{"formula": "HfScZr₆", "sg": "P6̄m2, #187", "case": "W_Zr (site 1 of 2), 1 in every 18 substituted", "xc": "r²SCAN", "substitution energy [eV]": 1.36}
{"formula": "(112̄0)-oriented AsBeHSr surface", "sg": "P3m1, #156", "case": "9.9 Å slab", "xc": "HSE", "theoretical band gap [eV]": 1.91}
{"formula": "AsTi₂", "sg": "P31m, #157", "case": "V_Ti⁰ (12-fold site), 54 atoms/cell", "xc": "DFT-LDA", "density of states within about 0.4 eV of the Fermi level [states/eV per atom]": 0.813}
{"formula": "ordered Hf₀.₇₅Ti₀.₂₅S₂", "sg": "R3̄m, #166", "xc": "SCAN+rVV10", "theoretical widest gap near the Fermi level [eV]": 0.874, "theoretical gap between filled and empty levels [eV]": 0.874}
{"formula": "MoS₃TeV", "sg": "P6̄m2, #187", "case": "Vac_S⁰ (site 3 of 3), 36 atoms/cell", "xc": "r2SCAN+D3(BJ)", "mean outward shift of the defect site's first shell of neighbours [Å]": 0.350, "largest shift of a host atom [Å]": 1.398}
{"formula": "V3Fe", "sg": "P4/mmm", "xc": "GGA-PBEsol", "volume [Å³ per atom]": 12.0}
{"formula": "(100)-oriented Mo₂O₆W surface", "sg": "P4₂/mnm, #136", "case": "7.4 Å slab", "xc": "HSE03", "density of states within about 0.2 eV of the Fermi level [states/eV per atom]": 0.311}
{"formula": "SrAl4O7", "sg": "C2/c", "case": "Cu substituting for Al (site 2 of 2), 1 in 16", "xc": "DD-RSH-CAM", "remark": "doubtful", "theoretical widest gap near the Fermi level [eV]": 5.652, "observed": "SrAl4O7 (C2/c): optical gap 5.11 eV (powder, doped with 15% Dy3+, combustion synthesis, UV absorption)"}
{"formula": "(001)-oriented BiTeU surface", "sg": "P4/nmm, #129", "case": "8.9 Å slab", "xc": "PET-OMat-S (machine-learned potential)", "surface energy [J/m²]": 0.37}
{"formula": "h-InO₃Y", "case": "Mo_In, 1 in every 6 substituted", "xc": "B3PW91", "theoretical widest gap near the Fermi level [eV]": 1.761, "theoretical gap between filled and empty levels [eV]": 1.470, "net spin moment of the cell [μB]": 1, "largest spin moment on one atom [μB]": 0.773, "observed": "undoped InO3Y (P63cm): band gap 3.8 eV (powder, diffuse reflectance edge)"}
{"formula": "In₇Rh₄Y₃", "sg": "P1̄, #2", "xc": "r2SCAN+SOC", "density of states within about 0.4 eV of the Fermi level [states/eV per atom]": 0.531}
{"formula": "Co₃RhSb₈", "sg": "P1, #1", "xc": "PET-OMat-S (machine-learned potential)", "transverse speed of sound in a polycrystal [km/s]": 2.573, "elastic Debye temperature [K]": 309.1}
{"formula": "inverse perovskite Ca₃OSn", "xc": "HSE", "theoretical band gap [eV]": 0.39}
{"formula": "(101̄1)-oriented Cu₂Ir₃ surface", "sg": "R3̄m, #166", "case": "4.6 Å slab", "xc": "r²SCAN", "remark": "doubtful: the cells may differ in a second way, such as a distortion that only some of them made, so their differences needn't come from the stated change", "work function [eV]": 5.09}
{"formula": "Ga₂GeMgO₆", "sg": "C2/c, #15", "xc": "HSE", "shortest distance between two atoms [Å]": 1.742}
{"formula": "ordered In₀.₂₅Ga₀.₇₅Se₀.₇₅S₀.₂₅", "sg": "Pm, #6", "case": "2D form, 2-layer slab", "xc": "GW (G0W0@PBEsol)", "theoretical band gap [eV]": 2.63}
{"formula": "B4P3Sb", "sg": "Amm2", "xc": "r²SCAN", "lattice constant a [Å]": 3.332, "lattice constant b [Å]": 6.684, "lattice constant c [Å]": 9.472}
{"formula": "Ge₅Si₇", "sg": "Pm, #6", "xc": "r²SCAN", "lattice constant a [Å]": 5.530, "lattice constant b [Å]": 3.913, "lattice constant c [Å]": 11.74}
{"formula": "(001)-oriented BeCl₃Tl surface", "sg": "C2/m, #12", "case": "10.5 Å slab", "xc": "PET-OMat-S (machine-learned potential)", "surface energy [J/m²]": 0.02}
{"formula": "Fe₃PdTi₄", "sg": "P4/mmm, #123", "case": "V_Pd⁰, 32 atoms/cell", "xc": "r²SCAN", "remark": "doubtful", "largest shift of a host atom [Å]": 0.115}
{"formula": "Gd2CuO4", "sg": "I4/mmm", "case": "(100) surface, 7.7 Å film", "xc": "HSEsol", "magnetic moment [μB per atom]": 1.97}
{"formula": "Au₂In₃PtY₃", "sg": "P6̄2m, #189", "xc": "HSE", "density of states within about 0.2 eV of the Fermi level [states/eV per atom]": 0.355}
{"formula": "AlAsB₂P₂", "sg": "I4̄m2, #119", "xc": "HSE12", "electron effective mass [electron masses]": 0.38}
{"formula": "RbMgSbBr6", "sg": "P312", "case": "(11-20) surface, 10.6 Å film", "xc": "HSE", "theoretical smallest direct gap [eV]": 3.643}